Computed values

According to HSE03, MoReS₂Te₂ [Cm] (sheared by +3.6% between the [001] and [010] axes) has a computed band gap E_g of 0.0 eV.
At the PBEsol level, In₂Sn₇ [P3̄1m] (+1% biaxial strain in (0001), no Poisson relaxation) shows a computed band gap E_g of 0.0 eV.
According to CAM-B3LYP, C₂H₄N₂Te₂ [P2₁/c] has a computed band gap E_g of 4.4 eV.
According to SCAN, Ti₅RuFe₄ [P4/mmm] (uniaxial [110] strain of +2.4%) has a computed band gap E_g of 0.0 eV.
According to HSE06, PtCu5Al4 [P3m1] has a computed band gap E_g of 0.0 eV.
At the LDA level, WTa3Te8 [P-6m2] (at 8 GPa) shows a computed band gap E_g of 0.0 eV.
At the HSE06 level, CoCu2In4 [R-3m] shows a computed band gap E_g of 0.0 eV.
At the PBEsol level, MgSn₄Se₅ [R3̄m] shows a computed band gap E_g of 0.0 eV.
When LuBi (Fm-3m) is measured, the band gap is 0 eV (metallic, no gap). According to HISS, rock-salt LuBi has a computed band gap E_g of 0.0 eV.
At the PBEsol level, TaW₂Ga [Ama2] shows a computed band gap E_g of 0.0 eV.
At the r²SCAN level, Nb₃Mo₃PbGe [R3] (uniaxial [0001] strain of +2%) shows a computed band gap E_g of 0.0 eV.
According to PBEsol+DMFT, Nb₆ZnBi₂ [P6̄2m] has a computed band gap E_g of 0.0 eV.